{"compound": "orthorhombic magnesium mercury zinc telluride (MgHgZn2Te4)", "space_group": "Ama2, orthorhombic", "method": "HSE06", "calculated band gap [eV]": 1.55}
{"compound": "monoclinic Ba2Cr2Cu2S5Te", "space_group": "Pm, monoclinic", "method": "WC", "calculated band gap [eV]": 0.23}
{"compound": "orthorhombic cesium potassium rubidium oxide (Cs3KRb2O6)", "space_group": "Imm2, orthorhombic", "method": "N12", "calculated band gap [eV]": 2.01}
{"compound": "hexagonal vanadium(II) oxide (VO)", "space_group": "P-62m, hexagonal", "system": "constrained to the TiO lattice", "method": "TASK", "remark": "doubtful", "calculated band gap [eV]": 0.00}
{"compound": "rhombohedral titanium gallium nitride (Ti5Ga2N3)", "space_group": "R-3m, rhombohedral", "system": "at 6 GPa", "method": "WC", "calculated band gap [eV]": 0.00}
{"compound": "orthorhombic strontium pyroniobate (Sr2Nb2O7)", "space_group": "Cmc21, orthorhombic", "method": "HSE06", "calculated band gap [eV]": 4.17, "measured": "optical gap 3.87 eV (at an unstated temperature, by diffuse reflectance, on a powder)"}
{"compound": "orthorhombic CPb2Si11", "space_group": "Imm2, orthorhombic", "method": "GFN1-xTB (tight binding)", "calculated band gap [eV]": 0.00}
{"compound": "tetragonal VRe8 intermetallic", "space_group": "I4/mmm, tetragonal", "method": "HSE06", "calculated band gap [eV]": 0.00}
{"compound": "tetragonal Ti5WRe4 intermetallic", "space_group": "P4/mmm, tetragonal", "system": "at 4 GPa", "method": "r2SCAN+SOC", "calculated band gap [eV]": 0.00}
{"compound": "L11 CuPt", "method": "HSE06", "calculated band gap [eV]": 0.00}
{"compound": "tetragonal Sc4ZrAu intermetallic", "space_group": "P4/mmm, tetragonal", "method": "HSE06", "calculated band gap [eV]": 0.00}
{"compound": "orthorhombic sodium gold sulfide (NaAuS2)", "space_group": "Cmcm, orthorhombic", "method": "HSE06", "calculated band gap [eV]": 1.34}